Calculated properties

CuO [P42/mmc] / r2SCAN meta-GGA / ρ: 6.14 g/cm3 / cohesive energy per atom: 4.13 eV atom⁻¹; vs experiment: CuO (C2/c): cohesive energy = 744.8 kJ/mol (298.15 K, atomisation enthalpy at 298 K); CuO (tenorite, C2/c): density = 6.515 g/cm³ (from X-ray cell)
ThMo2Ge2C [P4/mmm, No. 123] / r2SCAN meta-GGA / ρ: 9.69 g/cm3 / ΔE vs. competing phases: -35 meV/atom / cohesive energy per atom: 5.88 eV atom⁻¹ / density of states at the Fermi energy: 0.44 per eV per atom
YAl3N4 [Cm, No. 8], interstitial Be atom (Be_{i}) / r2SCAN meta-GGA (remark: with the framework broken) / Be–host binding energy for a single guest atom: -2.24 eV
HgGa2Te2 [R-3m], (0001) surface / r2SCAN+rVV10 / depth of the conduction band minimum below the vacuum level in semilocal DFT: 4.28 eV / depth of the valence band maximum below the vacuum level in semilocal DFT: 4.76 eV
CuZn2GaTe4 [I-42m, No. 121] / QSGW with the vertex / fundamental gap from vertex-corrected quasiparticle self-consistent GW: 2.01 eV / minimum direct band gap from QSGW with vertex corrections: 2.01 eV
GaAlSe3 [Cc, No. 9] / DD-RSH-CAM with spin-orbit coupling / calculated DD-RSH-CAM direct–fundamental gap difference Eg,dir − Eg: 0.00 eV
NaZnAs [P4/nmm], (001) surface / RPBE / DFT-RPBE adsorption energy E_ads of H: 1.44 eV
BaLa2Ru [Pmmn, No. 59] / r2SCAN meta-GGA / surface energy of the most stable facet and termination: 0.33 J/m² / Φ (lowest-energy face, lowest-energy termination): 2.38 eV
Cs2Pd2Sb [R-3m] / r2SCAN+rVV10 / volume: 41.5 Å3/atom
PbZrO3 [Amm2, No. 38] / r2SCAN+rVV10 (remark: with spin-orbit coupling) / ΔE vs. competing phases: 52 meV/atom
Ni13Zn3 [Amm2] / r2SCAN meta-GGA / incompressibility: 195 GPa
SrGe(PO4)2 [C2/c, No. 15], substitutional Se impurity at the P site (Se_{P}) / the study of a defect in HSE06 (with r2SCAN's lattice and size correction) / donor level below the CBM (HSE06): 3.07 eV / HSE06 defect acceptor level above the VBM: 3.49 eV / depth of the deepest CTL from the closest band edge (HSE06 hybrid functional): 3.07 eV
Rb2Ag2ZrSe4 [C222, No. 21] / r2SCAN+rVV10 / ρ: 4.97 g/cm3 / ΔE vs. competing phases: 0 meV/atom / cohesive energy per atom: 3.88 eV atom⁻¹
In4Sn3O12 [P-1] / HSE06 hybrid DFT / calculated minimum vertical gap between the valence and conduction bands: 2.80 eV / calculated Eg (with SOC): 2.76 eV; vs experiment: In4Sn3O12 (R-3): optical gap = 3.5 eV (rough estimate from transmission spectrum, degenerate n-type sputtered film, optical transmission); In4Sn3O12 (alloy, R-3): optical gap = 3.8 eV (film, UV absorption edge)
(0001)-oriented Mg2NCl surface [R-3m, No. 166] / r2SCAN+rVV10 (remark: may be polar) / γ_surf: 1.75 J/m²
WSi15N32 [R-3] / r2SCAN meta-GGA / E_form: -0.51 eV atom⁻¹